{"formula": "Pb3RaO4", "sg": "P-62c, No. 190", "xc": "r2SCAN meta-GGA", "electron band mass [m0]": 0.38}
{"formula": "RuTiSrO6", "sg": "P2, No. 3", "xc": "r2SCAN meta-GGA", "Sr 4d partial density of states at the Fermi level per eV per Sr atom": 0.028, "Ti 3d partial density of states at the Fermi level per eV per Ti atom": 0.047, "Ru 4d partial density of states at the Fermi level per eV per Ru atom": 0.70, "O 2p partial density of states at the Fermi level per eV per O atom": 0.18}
{"formula": "Rh12FeMn3", "sg": "P4/mmm, No. 123", "xc": "r2SCAN meta-GGA", "magnetic moment [μ_B/atom]": 0.04}
{"formula": "CuPd6Ti", "sg": "P4/mmm, No. 123", "xc": "r2SCAN meta-GGA", "remark": "metallic, and in good metals electrons carry most of the heat", "B/G": 2.96, "P-wave velocity VP [km s⁻¹]": 5.01, "S-wave velocity VS [km s⁻¹]": 2.42, "average sound velocity [km s⁻¹]": 2.72, "Debye characteristic temperature [K]": 332, "lower limit of lattice thermal conductivity [W/m·K]": 0.92}
{"formula": "In3Zn3Hf2", "sg": "Pmmm, No. 47", "xc": "r2SCAN meta-GGA", "reflectance at 450 nm [%]": 58, "reflectance at 550 nm [%]": 56, "reflectance at 633 nm [%]": 55, "reflectance at 650 nm [%]": 55}
{"formula": "CuCaSrGe3", "sg": "Fmmm, No. 69", "xc": "r2SCAN meta-GGA", "cell volume per atom [Å³/atom]": 22.7}
{"formula": "Zn2Au3Mg3", "sg": "Immm, No. 71", "xc": "r2SCAN meta-GGA", "remark": "metallic, and in good metals electrons carry most of the heat", "B/G": 4.45, "P-wave velocity VP [km s⁻¹]": 3.39, "S-wave velocity VS [km s⁻¹]": 1.41, "average sound velocity [km s⁻¹]": 1.59, "Debye characteristic temperature [K]": 185, "lower limit of lattice thermal conductivity [W/m·K]": 0.53}
{"formula": "Sn7Rh12Sr2", "sg": "P-6, No. 174", "xc": "r2SCAN meta-GGA", "remark": "metallic, and in good metals electrons carry most of the heat", "B/G": 6.15, "P-wave velocity VP [km s⁻¹]": 4.22, "S-wave velocity VS [km s⁻¹]": 1.54, "average sound velocity [km s⁻¹]": 1.75, "Debye characteristic temperature [K]": 197, "lower limit of lattice thermal conductivity [W/m·K]": 0.58}
{"formula": "Bi2FeZr3Sc3", "sg": "P-62m, No. 189", "xc": "r2SCAN meta-GGA", "cell volume per atom [Å³/atom]": 22.4}
{"formula": "beta-Zr", "sg": "Im-3m", "xc": "r2SCAN meta-GGA", "bare conduction-electron plasma energy Ep [eV]": 6.45, "energy of the lowest plasmon mode [eV]": 8.78, "localized surface plasmon resonance quality factor −ε1/ε2 at 633 nm": 0.65, "solar absorptance αs (opaque) [%]": 31, "luminous transmittance T_lum for a 10 nm thin film [%]": 42, "absorptive part ε2 of the interband dielectric function averaged from 800 to 2500 nm": 36}
{"formula": "Cr2Sr3O8", "sg": "P1, No. 1", "xc": "r2SCAN+U", "calculated density [g/cm3]": 4.56}
{"formula": "Bi2RuZr4", "sg": "I4/mcm, No. 140", "xc": "r2SCAN meta-GGA", "Drude plasma energy ħΩ_p [eV]": 1.96, "rms Fermi velocity ⟨v_F²⟩^(1/2) [×10⁵ m/s]": 2.03, "product of electrical resistivity ρ and carrier mean free path λ [×10⁻¹⁶ Ω m²]": 31.7, "lowest Drude plasma frequency [eV]": 1.32, "maximum Drude plasma frequency [eV]": 2.84, "best-axis ρλ [×10⁻¹⁶ Ω m²]": 15.9}
{"formula": "hexagonal Mn3Ge", "sg": "P63/mmc, No. 194", "xc": "r2SCAN meta-GGA", "logarithmic derivative of the magnetic moment with respect to volume": 1.19, "B [GPa]": 70.4, "experiment": "bulk modulus = 65.9 GPa (hexagonal kagome, antiferromagnetic, single crystal, 300 K, resonant ultrasound spectroscopy)"}
{"formula": "Ir4NdB4", "sg": "P42/n, No. 86", "xc": "r2SCAN meta-GGA", "number of electrons in occupied 5d states per Nd atom": 2.1, "centre of gravity of the occupied Nd 5d states with respect to the Fermi energy [eV]": -3.43, "number of electrons in occupied 5d states per Ir atom": 7.8, "centre of gravity of the occupied Ir 5d states with respect to the Fermi energy [eV]": -4.04, "number of electrons in occupied 2p states per B atom": 2.5, "centre of gravity of the occupied B 2p states with respect to the Fermi energy [eV]": -5.32}
{"formula": "TaTiO4", "sg": "P21/c, No. 14", "xc": "HSE06 hybrid DFT", "calculated direct gap Eg^dir [eV]": 1.91, "calculated Eg^SOC [eV]": 1.74}
{"formula": "Pt9NiCo2", "sg": "P4/mmm, No. 123", "xc": "r2SCAN meta-GGA", "Drude plasma energy ħΩ_p [eV]": 5.67, "rms Fermi velocity ⟨v_F²⟩^(1/2) [×10⁵ m/s]": 4.22, "product of electrical resistivity ρ and carrier mean free path λ [×10⁻¹⁶ Ω m²]": 7.60, "lowest Drude plasma frequency [eV]": 5.40, "maximum Drude plasma frequency [eV]": 5.79, "best-axis ρλ [×10⁻¹⁶ Ω m²]": 7.17}
{"formula": "Pd2ScSr", "sg": "P4/mmm, No. 123", "xc": "r2SCAN meta-GGA", "formation energy [eV/atom]": -0.72}
{"formula": "ZIS (ZnIn2S4)", "sg": "I-42m, No. 121", "xc": "r2SCAN shifted to the HSE06 gap", "refractive index for 589 nm light polarised normal to the c axis": 2.46, "refractive index nc at 589 nm": 2.50, "experiment": "ZnIn2S4 (R3m): refractive index = 2.5 (single crystal, at 480 nm, interference fringes at 10 micrometre wavelength)"}
{"formula": "IrRuCo2", "sg": "I-4m2, No. 119", "xc": "r2SCAN meta-GGA", "formation energy [eV/atom]": 0.12}
{"formula": "ZnPd6Ba2As", "sg": "C2/m, No. 12", "xc": "r2SCAN meta-GGA", "Fermi-level density of states [per eV per atom]": 0.39}
{"formula": "Tl3In3VBr8", "sg": "R-3m", "xc": "r2SCAN+U+rVV10", "ΔE to next VB (same spin) [eV]": 0.00}
{"formula": "KTeI3", "sg": "P1, No. 1", "xc": "r2SCAN+rVV10", "formation energy [eV/atom]": -0.70}
{"formula": "NpBaS3", "sg": "Pnma, No. 62", "xc": "r2SCAN+rVV10 shifted to the HSE06 gap", "n(0)": 2.44, "high-frequency dielectric constant": 5.95, "n at 589 nm": 2.68, "optical anisotropy Δn in the long-wavelength limit": 0.025, "birefringence Δn at 589 nm": 0.067, "lowest photon energy with direct absorption coefficient α_dir ≥ 1 μm⁻¹ [eV]": 2.32}
{"formula": "K3OBr", "sg": "P4/mbm, No. 127", "xc": "HSE06 hybrid DFT", "calculated direct gap Eg^dir [eV]": 2.22, "calculated Eg^SOC [eV]": 2.21}